DFT results

Q: What does MEAM (force field) give for fct CoPt (ε_[110] = -1.2%, uniaxial)?
A: The volume is 13.5 Å³ per atom.
Measurements on unstrained CoPt (P4/mmm) find a volume of 13.34 Å³/atom (diffraction).

Task: estimate the DFT-PBEsol result for InGa2B2Bi5 in R3m.
Answer: volume 28.1 Å³ per atom

Task: estimate the MS2 result for LiZrIrGe in F-43m.
Answer: volume 15.1 Å³ per atom

Q: What does DFT-PBEsol give for CrFe2ZnN in P4/mmm?
A: The volume is 10.3 Å³ per atom.

Task: estimate the DFT (r2SCAN) result for Bi2O2Te (bismuth oxytelluride) in I4/mmm.
Answer: volume 20.3 Å³ per atom

Q: What does MACE-MPA-0 (machine-learned potential) give for Nb11Os in Immm (external pressure of 12 GPa)?
A: The volume is 16.9 Å³ per atom.

Task: estimate the HISS result for YCuMnGe2 in I-4m2.
Answer: volume 18.0 Å³ per atom

Task: estimate the rVV10 result for ZrMo2Te6 in P-31m.
Answer: volume 27.9 Å³ per atom

Q: What does hybrid DFT (HSE06) give for ScInBiO2 in I4mm?
A: The volume is 18.3 Å³ per atom.

Q: What does DFT (r2SCAN) give for Ca2MgO3 in P-3m1?
A: The volume is 12.2 Å³ per atom.

Q: What does DFT-PBEsol give for CuAl4GaO8 in R3m?
A: The volume is 9.5 Å³ per atom.

Task: estimate the DFT (LDA) result for CdI2-type palladium ditelluride.
Answer: volume 23.4 Å³ per atom
Experimentally, it has a volume of 23.90 Å³/atom (113 K, diffraction).

Q: What does HSE06+D3(BJ) give for In3GaSe3S in Cm (+1% uniaxial strain along [001])?
A: The volume is 26.4 Å³ per atom.

Q: What does SevenNet-0+D3(BJ) (machine-learned potential) give for Si2CN4 in Aea2 (under biaxial strain of +1% in the (001) plane)?
A: The volume is 13.5 Å³ per atom.

Q: What does PET-OMat-S+D3(BJ) (machine-learned potential) give for InAl2S3 in C2/m?
A: The volume is 23.3 Å³ per atom.

Task: estimate the PET-MAD-S 1.6 (machine-learned potential) result for SrAgGaN in P4/nmm.
Answer: volume 19.1 Å³ per atom